Computed values

Ti$_{2}$In$_{3}$Al$_{3}$ [Pmmm] by vdW-DF-C09 -> electronic density of states near the Fermi level (within about 0.4 eV) 0.655 states/eV per atom
MnCoGe [P-62m] by r²SCAN (remark: doubtful: it relaxed to a cell whose proportions differ from the given one's by over 8%) -> second-order elastic constant C$_{13}$ 120.1 GPa, second-order elastic constant C$_{33}$ 151.6 GPa, second-order elastic constant C$_{44}$ 80.01 GPa, largest on-site spin moment 3.647 μ_B, Poisson's ratio (Voigt–Reuss–Hill average) 0.319, longitudinal sound velocity v$_{l}$ (polycrystalline) 5.248 km/s; vs lab value: MnCoGe (hexagonal Ni2In-type, P63/mmc): ordered moment = 2.4 μB (for Mn, NMR)
Ti$_{5}$CuSb$_{2}$ [C2/c] by LDA -> electronic density of states near the Fermi level (within about 0.4 eV) 1.226 states/eV per atom
SrAsH [R3m], neutral O in an interstitial position, vs. pure elements, 48 atoms/cell by AM05 (remark: doubtful: it includes the strain energy of another functional's geometry) -> formation energy E$_{f}$ -2.1 eV
FePd$_{2}$Ni$_{5}$ [C2/m] by EAM (force field) -> mean atomic volume 12 Å3/atom
MnFeSn$_{4}$ [I422] by PBEsol -> magnetic moment 0.6 μ_B/atom
ScPd$_{2}$Pb [Fm$\bar{3}$m], (110) facet, film thickness 4.7 Å by PBEsol -> electronic density of states near the Fermi level (within about 0.2 eV) 0.650 states/eV per atom
fluorite-type purple plague, Ge dopant on an Al site, 1 in every 16 substituted by PBEsol -> electronic density of states near the Fermi level (within about 0.4 eV) 0.282 states/eV per atom